* wurtzite ZnO [P63mc], (10-10) surface, 8.5 Å film: HSE06@PBE computed E_g (direct) 2.680 eV; vs experimental value: bulk ZnO (adamantine, P63mc): band gap 3.3 eV (300 K)
* orthorhombic SnSiO4(100) slab [Pmn2_1], 7.5 Å thick film: RPBE computed E_g (direct) 0.354 eV
* In3PAsSb [Cm], (010) surface, 8.7 Å film: LDA computed E_g (direct) 0.886 eV
* trigonal WSSe [P-3m1], nanosheet, 4 monolayers: LDA computed E_g (direct) 1.707 eV; vs experimental value: WSSe (alloy, P63/mmc): optical gap 1.77 eV (1 layer, micro-photoluminescence peak)
* cubic ZnTe(110) slab [F-43m], 6.6 Å thick film: r2SCAN+D4 computed E_g (direct) 2.310 eV; vs experimental value: bulk ZnTe (F-43m): band gap 2.28 eV (298 K)
* monoclinic InGaS3(010) slab [Cm], 3.8 Å thick film: PBEsol computed E_g (direct) 1.170 eV; vs experimental value: bulk InGaS3 (P61): band gap 2.73 eV (imaging spectroscopic ellipsometry)
* rhombohedral YAlO3(11-20) slab [R-3c], 8.0 Å thick film: RPBE computed E_g (direct) 3.980 eV
* anhydrite (CaSO4) [Cmcm], (100) surface, 7.0 Å film: PBE0@PBE computed E_g (direct) 8.313 eV
* orthorhombic In2SeS(100) slab [Pmn2_1], 8.2 Å thick film: PBE0@PBE computed E_g (direct) 2.835 eV
* SC16 GaAs(001) slab [Pa-3], 10.6 Å thick film: HSE03 computed E_g (direct) 1.059 eV; vs experimental value: bulk GaAs (sphalerite, F-43m): band gap 1.42 eV (298 K)
* wurtzite AlP(11-20) slab [P6_3mc], 9.7 Å thick film: HSE06@PBE computed E_g (direct) 2.677 eV; vs experimental value: bulk AlP (zincblende, F-43m): smallest direct gap 3.63 eV (at zone centre, extrapolated to 0 K)
* monoclinic HfZrO4(010) slab [P2_1/m], 7.2 Å thick film: LDA computed E_g (direct) 3.557 eV
* trigonal ZrSSe [P3m1], nanosheet, 1 monolayer: LDA computed E_g (direct) 1.150 eV
* tetragonal SiGe(100) slab [I-4m2], H-terminated 5.9 Å slab: PBEsol computed E_g (direct) 1.320 eV
* trigonal Cu2InGaO4(10-10) slab [P-3m1], 8.2 Å thick film: PBE computed E_g (direct) 0.788 eV
* rhombohedral GeSb2Se2Te2(10-11) slab [R-3m], 10.6 Å thick film: r2SCAN+rVV10 computed E_g (direct) 0.204 eV